Ti2PbC (P63/mmc): calculated and measured properties

Lattice constant a
- calculated, DFT (PBEsol): 3.186 Å
- lab: 3.2 Å (powder)
- lab: 3.201 Å (powder)

Lattice constant c
- calculated, DFT (PBEsol): 13.82 Å
- lab: 13.81 Å (MAX phase)
- lab: 13.78 Å (powder)

Density
- calculated, DFT (r2SCAN): 8.39 g/cm³
- calculated, r²SCAN+rVV10: 8.48 g/cm³
- calculated, DFT (PBEsol): 8.59 g/cm³
- lab: 8.55 g/cm³ (theoretical density from lattice parameters)